First-principles data

DFT-PBE run on Cu2As2O7 [C2], +2% biaxial strain in the (100) plane (remark: not the ground state) finished: a-axis lattice constant = 7.592 Å, unit-cell edge length b = 8.515 Å, cell length c = 5.125 Å, calculated density = 4.297 g/cm3, mean nearest-neighbour (NN) spacing = 1.749 Å, min. As–1NN distance = 1.685 Å [experimental value: unstrained Cu2As2O7 (monoclinic): density = 4.67 g/cm³]
SevenNet-l3i5+D3(BJ) (machine-learned potential) run on NaLiS2 [P6_3/mmc, hexagonal], +2.25% biaxial strain in the (0001) plane, other dimensions held finished: elastic strain energy = 5.192 meV per atom, mean in-plane stress σ_∥ (positive = tensile) = 1.907 GPa
MACE-MPA-0 (machine-learned potential) run on Sr2RuSnO6 [I4/m, tetragonal], +1% biaxial strain in the (100) plane (remark: not the ground state) finished: mean atomic volume = 13.4 Å3/atom
DFT-PBEsol run on MgLu2TiO6 [P4/mmm, tetragonal] (remark: doubtful) finished: hole effective mass (harmonic mean over directions) = 1.221 m₀
DFT-PBEsol run on Hf2CN [P4/mmm, tetragonal], -2.4% biaxial strain in the (001) plane finished: lowest ω_opt(Γ) (< 0 if imaginary) = 163.0 cm^-1
WC run on Tl2InI3 [Cmmm] finished: hole effective mass (harmonic mean over directions) = 0.340 m₀
HSE06@PBE run on AlBN2 [Pmm2, orthorhombic], at 1 GPa finished: calculated bandgap = 3.68 eV
SevenNet-l3i5 (machine-learned potential) run on Hf2ZrSnS8 [R3m, rhombohedral] (remark: without LO-TO splitting) finished: highest Γ-point phonon frequency = 337 cm^-1
DFT-PBEsol run on B2 nickel monoaluminide [Pm-3m, cubic], -1% uniaxial strain along [111] finished: calculated bandgap = 0.00 eV [experimental value: unstrained NiAl (CsCl structure, Pm-3m): band gap = 0 eV (metallic, no gap)]
DFT (LDA) run on MoSnSi [P3_212, trigonal], -3% biaxial strain in the (0001) plane, other dimensions held finished: calculated smallest valence-to-conduction band gap at the same k-point = 0.502 eV
DFT-PBEsol run on MnVO3 [R3c, rhombohedral] finished: enthalpy of formation = -2.05 eV per atom
HSE06@PBE run on Ga2AlSb3 [I-4m2] finished: calculated smallest valence-to-conduction band gap at the same k-point = 1.022 eV
PET-OMat-S (machine-learned potential) run on Ti3Ni4 [R-3, rhombohedral] finished: enthalpy of formation = -0.41 eV per atom
DFT-PBE run on CaZrSn2Si2 [Imm2, orthorhombic] finished: mean atomic volume = 23.9 Å3/atom
DFT (LDA) run on Ag5CuIn2 [Pmm2, orthorhombic] finished: calculated bandgap = 0.00 eV
DFT-PBEsol run on NiPt [R-3m, rhombohedral], spins ferromagnetic finished: enthalpy of formation = 0.02 eV per atom [experimental value: NiPt (P4/mmm): formation enthalpy = -19 kJ/mol (298 K, calorimetry)]
DFT-r2SCAN run on ScBN2 [Pmm2, orthorhombic], on the lattice of GaBN2 finished: density of states N(E) averaged over approximately E_F ± 0.2 eV = 0.110 states/eV per atom
PET-OMat-S (machine-learned potential) run on Au5Sn [R32, rhombohedral], -1.5% biaxial strain in the (0001) plane finished: elastic strain energy = 2.496 meV per atom, mean in-plane stress σ_∥ (positive = tensile) = -1.460 GPa
DFT-PBEsol run on KTlCl2 [P-3m1] finished: calculated density = 4.189 g/cm3, mean nearest-neighbour (NN) spacing = 3.136 Å, a-axis lattice constant = 4.335 Å, cell length c = 7.656 Å, mean bond length between the Cl site and its 6 nearest neighbours = 3.151 Å
DFT-PBEsol run on SrCaAsBr [P4/mmm, tetragonal] finished: B_0 = 41 GPa
DFT-PBEsol run on PtCu3 [C2/m, monoclinic] finished: calculated bandgap = 0.00 eV [experimental value: PtCu3 (disordered fcc (A1), Fm-3m): band gap = 0 eV (metallic, no gap)]
DFT (LDA) run on filled skutterudite LaRu4P12 finished: mean atomic volume = 15.0 Å3/atom
optB86b-vdW run on SnReS3Se [P3m1, trigonal], +2.4% uniaxial strain along [0001] finished: calculated bandgap = 0.00 eV
PW91 run on BaCaYAsO6 [F-43m, cubic] (remark: doubtful: it includes the strain energy of another functional's geometry) finished: enthalpy of formation = -2.68 eV per atom